Calculations on NaBaZrBiO6 (space group No. 216) with TPSS (remark: doubtful: it includes the strain energy of another functional's geometry) yield a heat of formation of -2.25 eV atom⁻¹. Experimentally, PbZrO3 (Amm2) has a volume of 14.36 Å³/atom (diffraction). With PET-OMat-S (machine-learned potential), we obtain for lead zirconate (space group No. 38) an atomic volume of 15.0 Å3/atom. With PET-OMAD-S+D3(BJ) (machine-learned potential), we obtain for Hf2ZrS6 (space group No. 12) (-1% biaxial strain in the (001) plane) an energy difference ΔE with respect to the unstrained lattice of 2.108 meV atom⁻¹ and an average in-plane normal stress (+ tensile, − compressive) of -1.675 GPa. With PBE, we obtain for InGaAsSb (space group Pmm2) a cell length a of 4.361 Å, a lattice constant b of 4.393 Å, a cell parameter along the c axis of 6.232 Å, a density ρ of 5.302 g/cm3 and an average nearest-neighbour interatomic distance of 2.627 Å. With LDA, we obtain for Cu2Cr2PAs (space group No. 99) (+3.6% shear strain between [110] and [001]) a D(E) averaged from about 0.2 eV below to about 0.2 eV above EF of 0.479 states/eV per atom, a spin polarization near EF of 2.11 % and a max. atomic spin moment ms of 2.824 μB. With SCAN, we obtain for a 2D sheet of SnHgSe2 an effective mass of electrons of 0.37 mₑ. In experiments on ZrN (Fm-3m), the density is 7.349 g/cm³ (NaCl type, X-ray density) and a = 4.6 Å (fcc). With PBEsol, we obtain for rocksalt zirconium nitride a density ρ of 7.415 g/cm3, an average nearest-neighbour interatomic distance of 2.276 Å, a cell length a of 4.551 Å and an average Zr-site bond length (6 nearest neighbors) of 2.276 Å. With rVV10, we obtain for Hf3SnS8 (space group No. 164) a heat of formation of -1.40 eV atom⁻¹. With PBE, we obtain for rhombohedral barium titanate (space group No. 160) (-1% uniaxial strain along [0001]) an energy difference ΔE with respect to the unstrained lattice of 0.959 meV atom⁻¹ and a stress along the uniaxial loading direction (positive for tension) of -2.027 GPa. In experiments on unstrained CaBr2 (Pnnm), the volume is 32.74 Å³/atom (diffraction). Calculations on rutile-type calcium bromide (+2% uniaxial strain along [110]) with MACE-MPA-0 (machine-learned potential) yield an atomic volume of 35.1 Å3/atom. With PBE+D3(BJ), we obtain for VSnSe4 (space group P3m1) (at 1.5 GPa) a D(E) averaged from about 0.2 eV below to about 0.2 eV above EF of 0.406 states/eV per atom, a spin polarization near EF of 69.53 % and a max. atomic spin moment ms of 1.264 μB. Calculations on In2Al2P3Sb (space group No. 35) with PBEsol yield a density ρ of 4.170 g/cm3, an average nearest-neighbour interatomic distance of 2.470 Å, a cell length a of 8.204 Å, a lattice constant b of 8.292 Å, a cell parameter along the c axis of 5.834 Å and an average Al-site bond length (4 nearest neighbors) of 2.459 Å. With LDA, we obtain for Fe3Ni3Se8 (space group C2/m) a heat of formation of -0.34 eV atom⁻¹. Calculations on MoRuNi2 (space group Pmmm) with MACE-MPA-0 (machine-learned potential) yield a heat of formation of 0.06 eV atom⁻¹. With PBEsol, we obtain for cubic Rb3Bi (space group Fm-3m) (-1.6% uniaxial strain along [110]) an atomic volume of 44.0 Å3/atom. As measured, unstrained HFeO2 (goethite, Pnma) has an ordered moment of 3.8 μB (for Fe). Calculations on HFeO2 (space group No. 31) (+6.75% shear strain between [100] and [001]) with LDA yield a D(E) averaged from about 0.2 eV below to about 0.2 eV above EF of 0.512 states/eV per atom, a spin polarization near EF of -99.20 %, a max. atomic spin moment ms of 0.909 μB, an energy difference ΔE with respect to the unstrained lattice of 11.98 meV atom⁻¹ and a stress in shear of 8.490 GPa.